{"compound": "ScMg₂TaO₆", "space_group": "Fm-3m, cubic", "method": "LDA", "calculated energy band gap [eV]": 1.09}
{"compound": "GeO₂ (germanium(IV) oxide)", "space_group": "P6₃/mmc, hexagonal", "method": "LDA", "remark": "doubtful", "directional harmonic mean hole mass ⟨1/mh*⟩⁻¹ [m_0]": 1.900}
{"compound": "SnSi₇C₈", "space_group": "Pm, monoclinic", "system": "-0.75% biaxial strain parallel to (001)", "method": "PBE", "directional harmonic mean hole mass ⟨1/mh*⟩⁻¹ [m_0]": 0.666, "energy relative to the unstrained structure [meV per atom]": 2.132, "mean in-plane stress σ∥ (positive = tensile) [GPa]": -4.046}
{"compound": "B2 nickel monoaluminide", "system": "strained +4.5% in shear between [110] and [001]", "method": "r2SCAN", "density of states N(E) averaged over approximately EF ± 0.2 eV [states/eV per atom]": 0.397, "mean Fermi speed [10⁵ m/s]": 7.524, "energy relative to the unstrained structure [meV per atom]": 9.791, "shearing stress [GPa]": 6.000}
{"compound": "Sr₂CuO₂I₂", "system": "2D sheet", "method": "PW91", "remark": "doubtful", "density of states N(E) averaged over approximately EF ± 0.2 eV [states/eV per atom]": 0.144}
{"compound": "FeCo₃", "space_group": "Pmm2, orthorhombic", "system": "+1% biaxial strain parallel to (001)", "method": "PBEsol", "total magnetic moment per atom [μ_B/atom]": 1.78}
{"compound": "Ta₂O₅ (ditantalum pentoxide)", "space_group": "Cmmm, orthorhombic", "system": "-2% biaxial strain parallel to (100)", "method": "PBE", "directional harmonic mean hole mass ⟨1/mh*⟩⁻¹ [m_0]": 2.101, "energy relative to the unstrained structure [meV per atom]": 18.10, "mean in-plane stress σ∥ (positive = tensile) [GPa]": -10.18}
{"compound": "MnP-type nickel monosilicide", "system": "-1.2% biaxial strain parallel to (001)", "method": "PBEsol", "density of states N(E) averaged over approximately EF ± 0.2 eV [states/eV per atom]": 0.275, "energy relative to the unstrained structure [meV per atom]": 3.636, "mean in-plane stress σ∥ (positive = tensile) [GPa]": -3.987}
{"compound": "GeSc₄Te₇", "space_group": "P-3m1, trigonal", "method": "LDA", "calculated direct band gap [eV]": 0.908}
{"compound": "NiAg₃", "space_group": "P4/mmm, tetragonal", "system": "-1% [110] uniaxial strain", "method": "EAM (force field)", "atomic volume [Å³/atom]": 15.9}
{"compound": "GeSSe", "system": "sheet, +1% biaxial strain in its plane", "method": "MACE-MPA-0 (machine-learned potential)", "softest optical mode frequency at q = 0 (negative if unstable) [1/cm]": 120.2}
{"compound": "Pt2Si3", "space_group": "P63/mmc", "system": "+2.4% biaxial strain in the (0001) plane", "method": "r2SCAN", "remark": "without LO-TO splitting", "highest phonon wavenumber at q = 0 (without LO–TO splitting) [1/cm]": 341}
{"compound": "AlB₂P₂N", "space_group": "P3m1, trigonal", "method": "PBE", "density of states N(E) averaged over approximately EF ± 0.2 eV [states/eV per atom]": 0.225}
{"compound": "ZrTaC₂", "space_group": "P4/mmm, tetragonal", "system": "strained +4.5% in shear between [001] and [110]", "method": "PET-OMAD-S (machine-learned potential)", "energy relative to the unstrained structure [meV per atom]": 9.743, "shearing stress [GPa]": 6.282}
{"compound": "Ti3VC4", "space_group": "Pm-3m", "method": "PBEsol", "isotropic Poisson ratio (VRH)": 0.214, "longitudinal sound velocity vl (polycrystalline) [km s⁻¹]": 10.25, "shear sound speed (polycrystalline) [km s⁻¹]": 6.187, "elastic Debye temperature θD [K]": 957.5}
{"compound": "wurtzite CdS", "space_group": "P63mc", "system": "-2.4% uniaxial strain along [11-20], other dimensions held", "method": "PBEsol", "calculated direct band gap [eV]": 1.070, "measured": "unstrained CdS (P63mc): band gap = 2.4 eV (bulk)"}
{"compound": "Y₃Ni₁₃B₂", "space_group": "P6/mmm, hexagonal", "system": "+0.5% biaxial strain parallel to (0001)", "method": "PBE", "density of states N(E) averaged over approximately EF ± 0.4 eV [states/eV per atom]": 0.789, "DOS spin polarization near EF [%]": -14.97, "largest local spin magnetic moment μ_spin [Bohr magnetons]": 0.228}
{"compound": "Ta₃Pt₃Ge₂Si", "space_group": "P-6, hexagonal", "method": "PBEsol", "N(EF) [states/eV per atom]": 0.621}
{"compound": "SnSi3Ge4", "space_group": "P-4m2", "method": "r2SCAN", "average electron effective mass [m_0]": 0.29}
{"compound": "GaAlN₂", "space_group": "Pmn2₁, orthorhombic", "system": "pressurized to 4 GPa", "method": "PBE", "atomic volume [Å³/atom]": 11.2}
{"compound": "Li₄Tl₂CS", "space_group": "R-3m, rhombohedral", "method": "PBE", "atomic volume [Å³/atom]": 18.3}
{"compound": "Mo₃ReS₈", "space_group": "Pmm2, orthorhombic", "system": "[001] axis strained by +1%, remaining dimensions unchanged", "method": "PBE+D3(BJ)", "remark": "doubtful: a control may not isolate what it is meant to, or may not be quite as described", "density of states N(E) averaged over approximately EF ± 0.4 eV [states/eV per atom]": 0.241, "energy relative to the unstrained structure [meV per atom]": 0.947, "longitudinal stress in uniaxial tension (+) or compression (−) [GPa]": 1.887}
{"compound": "Al₂GeSiO₇", "space_group": "Cm, monoclinic", "method": "GW (G0W0 from PBE)", "calculated energy band gap [eV]": 6.48}
{"compound": "TmV₃CdO₈", "space_group": "Cc, monoclinic", "method": "PBE+U", "formation energy [eV per atom]": -2.64}
{"compound": "CrMoCN", "space_group": "Cm, monoclinic", "method": "PBEsol", "average nearest-neighbor distance at the 6-coordinate Mo site [Å]": 2.154}
{"compound": "BaTiO₃ (barium metatitanate)", "space_group": "Amm2, orthorhombic", "method": "rigid-ion Morse (force field)", "remark": "doubtful", "atomic volume [Å³/atom]": 12.8, "measured": "volume = 12.85 Å³/atom (diffraction)"}
{"compound": "ZrSn₃S₈", "space_group": "C2/m, monoclinic", "method": "PBE+D3(BJ)", "remark": "doubtful: the k-points may have missed a band edge, or a crossing of bands", "calculated energy band gap [eV]": 0.18}
{"compound": "Ga₃AlP₄", "space_group": "Amm2, orthorhombic", "system": "+1.5% biaxial strain parallel to (001)", "method": "PBEsol", "energy relative to the unstrained structure [meV per atom]": 3.587, "mean in-plane stress σ∥ (positive = tensile) [GPa]": 1.952}
{"compound": "AlTiGeN", "space_group": "P-6m2, hexagonal", "system": "-2% biaxial strain parallel to (0001)", "method": "rev-vdW-DF2", "energy relative to the unstrained structure [meV per atom]": 8.645, "mean in-plane stress σ∥ (positive = tensile) [GPa]": -4.446}
{"compound": "rock-salt chromium(III) nitride", "method": "PW91", "remark": "not the ground state", "total magnetic moment per atom [μ_B/atom]": 1.05}
{"compound": "CaSe₃", "space_group": "Pmm2, orthorhombic", "method": "PBEsol", "atomic volume [Å³/atom]": 25.4}
{"compound": "Pb₂ZnI₆", "space_group": "P3m1, trigonal", "method": "LDA", "atomic volume [Å³/atom]": 35.8}